Simulation summary

CuAgRhY3Mg3 (space group P-6) / DFT-HSE06 (remark: doubtful: it includes the strain energy of another functional's geometry) / formation energy per atom -0.45 eV/atom
MnMgF6 (space group Fm-3m), spins up-up-down-down / HSE12 (remark: doubtful: the k-mesh, or the interpolation on it, may be too coarse) / relative total energy (ferromagnetic start = 0) -1.922 meV per Mn atom
In3S4 (space group Fd-3m), +1% biaxial strain in the (001) plane / DFT-PBEsol / theoretical Eg 0.00 eV
MgLa3Ru (space group Pm-3m), +1% biaxial strain in the (001) plane / DFT (LDA) / density of states N(E) averaged over approximately EF ± 0.2 eV 0.928 states/eV per atom / energy relative to the unstrained structure 1.834 meV/atom / mean in-plane normal stress in the tension-positive convention 0.945 GPa
Ne (space group Im-3m) / RS-DDH+SOC / theoretical Eg 21.13 eV; vs experiment: Ne (Fm-3m): band gap = 21.7 eV (exciton series limit in absorption and reflection)
MnTi3S6 (space group R-3) / MACE-MPA-0 (machine-learned potential) / average volume per atom 18.1 Å^3/atom
NbMo7 (space group P4/mmm) / optB88-vdW / density of states N(E) averaged over approximately EF ± 0.2 eV 0.558 states/eV per atom
Pd2RbCs3H4 (space group Amm2) / PET-MAD-S 1.6+D3(BJ) (machine-learned potential) / average volume per atom 24.9 Å^3/atom